DFT results

Crystal  Symmetry  Case  Method  Remark  Result  experiment
rhombohedral WSSe  R3m  isolated sheet, number of layers: 1  LDA  -  calculated minimum direct band gap 1.839 eV  WSSe (alloy, P63/mmc): optical gap = 1.77 eV (1 layer, micro-photoluminescence peak)
CdZnS2  R3m  (11-20) surface, 5.9 Å film  PBEsol  -  surface energy per unit area 0.42 J m⁻²  -
rhombohedral AlGaSbAs(11-20) surface  R3m  8.3 Å slab  PET-OMat-S (machine-learned potential)  -  surface energy per unit area 0.51 J m⁻²  -
monoclinic ZnMg₄O₅  C2/m  -  rigid-ion Morse (force field)  without LO-TO splitting  highest-frequency Γ mode without LO–TO splitting 665 cm⁻¹  -
orthorhombic BaGe₅  Imma  As-on-Ge substitution (site 1 of 3), 10% As substitution  PBEsol  -  unit-cell edge length a 4.938 angstrom; unit-cell edge length b 8.257 angstrom; unit-cell edge length c 13.52 angstrom; average nearest-neighbor distance at the 4-coordinate dopant site 2.651 angstrom; per-atom volume change ΔV/V_0 1.078 %  -
orthorhombic AlIn₂NAs₂(100) surface  Imm2  5.8 Å slab  PBE  -  E_vac − E_VBM 4.73 eV  -
SnPb2GeSe4  P4/mmm  -  PBEsol  -  density ρ 7.240 g/cm3; mean nearest-neighbour distance 2.978 angstrom; unit-cell edge length a 5.957 angstrom; unit-cell edge length c 5.956 angstrom; mean bond length at the Pb site for 6-fold coordination 2.978 angstrom; mean bond length at the Ge site for 6-fold coordination 2.978 angstrom  -
tetragonal Fe₂CsSiAs  I4mm  -  PBEsol  without LO-TO splitting  highest-frequency Γ mode without LO–TO splitting 359 cm⁻¹  -